Q: What does OFR2 give for GaAlB2N4 (Amm2) (-0.8% equibiaxial strain in (001))?
A: The calculated band gap is 3.11 eV.

Q: What does LDA give for KNaSr2Br6 (R3)?
A: The harmonic mean of the directional hole effective masses is 0.999 m0.

Task: estimate the PET-OMat-S (machine-learned potential) result for CuIn2SnBi (P3m1).
Answer: lowest optical phonon frequency at Γ (imaginary shown as negative) 51.42 cm⁻¹

Q: What does vdW-DF-cx give for V2Rh3 (Immm) (remark: doubtful: it includes the strain energy of another functional's geometry)?
A: The heat of formation is -0.34 eV atom⁻¹.

Q: What does PBEsol give for In3Ga4Sb7 (R3m)?
A: The elastic modulus C44 is 22.39 GPa, the ν_VRH is 0.279, the Vickers hardness HV from an empirical formula is 3.659 GPa, the longitudinal acoustic velocity (polycrystalline average) is 3.748 km s⁻¹, the polycrystalline transverse sound velocity is 2.076 km s⁻¹ and the Debye temperature from elastic constants is 218.9 K.

Experimentally, KNi2Se2 (I4/mmm) at ambient pressure has a volume of 20.49 Å³/atom (diffraction).
Task: estimate the SevenNet-l3i5 (machine-learned potential) result for KNi2Se2 (I4/mmm) (P = 8 GPa).
Answer: volume per atom 17.2 Å³ per atom

Q: What does mTASK give for TeCl3 (Cm) (P = 4 GPa)?
A: The calculated smallest valence-to-conduction band gap at the same k-point is 3.723 eV.

Task: estimate the PET-OMat-S (machine-learned potential) result for BaSrRh2Co2As4 (C222).
Answer: bulk modulus B0 69 GPa

Task: estimate the r2SCAN result for Cu3Au-type MnPt3 (+2% biaxial strain parallel to (111), zero out-of-plane strain).
Answer: lowest optical phonon frequency at Γ (imaginary shown as negative) 105.9 cm⁻¹

Q: What does PET-OMat-S (machine-learned potential) give for GaAl2As3 (P3m1) (+0.8% biaxial strain in the (11-20) plane)?
A: The direction-averaged lattice contribution to the thermal conductivity at room temperature is 34.08 W/(m·K), the lattice thermal conductivity perpendicular to the c axis at room temperature is 37.65 W/(m·K), the c-axis lattice thermal conductivity at room temperature is 26.94 W/(m·K) and the average κL at room temperature (isotopically pure) is 34.45 W/(m·K).

Q: What does PBEsol give for La3InS (Pm-3m)?
A: The heat of formation is -0.96 eV atom⁻¹.

Q: What does PBEsol give for V5Pd (Cmmm) (-2.25% strain along [001], no Poisson relaxation)?
A: The lowest optical phonon frequency at Γ (imaginary shown as negative) is 140.5 cm⁻¹.